FeGa2Rh3 (P4/mmm, #123) / PBEsol / DOS within ~0.4 eV of E_F 0.581 states/eV per atom / spin polarisation of the electronic states near the Fermi level -52.65 % / maximum phonon frequency at Γ (simulation cell) 255.9 1/cm / largest on-site spin moment 3.171 μ_B
Ca2LaTaO6 (C2/m) / MACE-MPA-0 (machine-learned potential) (remark: without LO-TO splitting) / ω_max(Γ) 733 1/cm
AgGeInO4 (I-4, #82) / r2SCAN / computed VBM–CBM gap 1.02 eV
NbNi3 (Pm-3m) / MS2 / average volume per atom 12.1 Å³ per atom [experiment: NbNi3 (Pmmn): volume = 12.32 Å³/atom (diffraction)]
AsScSe3 (P21/m, #11) / PBEsol / mean separation ⟨d⟩ between arsenic and its 6 closest neighbors 2.711 Å
Mo2Se6Ti (P3m1, #156), -1.5% (0001) biaxial strain / r²SCAN+D3(BJ) / cell parameter a 3.308 Å / unit-cell parameter c 19.38 Å / calculated density 6.452 g/cm³ / average nearest-neighbour interatomic distance 2.523 Å / shortest Mo nearest-neighbour distance 2.524 Å / d_max from Mo to its first coordination shell 2.526 Å
Bi2Ge2S5 (P-3m1, #164) / evGW0@PBEsol / computed lowest direct bandgap 0.871 eV
In2SSc2 (R-3m, #166) / PBEsol / computed VBM–CBM gap 0.00 eV
TiZrC (P3m1) / r2SCAN / DOS within ~0.2 eV of E_F 0.635 states/eV per atom / Fermi velocity averaged over the Fermi surface 2.932 10⁵ m/s / directionally averaged bare plasma frequency 3.311 eV / in-plane Drude plasma frequency 3.713 eV / c-axis unscreened plasma energy 2.303 eV / directionally averaged resistivity–mean free path product 17.09 10⁻¹⁶ Ω m²
Al2IrMoRu2 (I4mm, #107) / HSE06 (remark: doubtful) / alloy formation enthalpy from the P4/mmm parent compounds MoIr3Al2 and MoRu3Al2 -17.11 meV/atom
PbSi3 (Fmm2, #42), fixed SnSi3 cell / PBEsol / computed VBM–CBM gap 0.00 eV
wurtzite aluminum antimonide (P63mc, #186), +1.5% (0001) biaxial strain / DD-r²SCANH / computed VBM–CBM gap 1.49 eV [experiment: unstrained AlSb (F-43m): band gap = 1.6 eV]
cadmium tin phosphide chalcopyrite / DD-RSH-CAM / computed lowest direct bandgap 1.124 eV [experiment: band gap = 1.14 eV]
WH (tungsten monohydride) (P63/mmc, #194), -4.5% (0001) biaxial strain, out-of-plane dimension fixed / r2SCAN / average nearest-neighbour interatomic distance 2.001 Å / shortest W nearest-neighbour distance 2.001 Å / d_max from W to its first coordination shell 2.001 Å
HgN2 (C2/m, #12) / r2SCAN / minimum optical phonon frequency ω_min at the Γ point (imaginary modes negative) -48.88 1/cm
BeMn3Te4 (Cm, #8) / r2SCAN / average volume per atom 29.1 Å³ per atom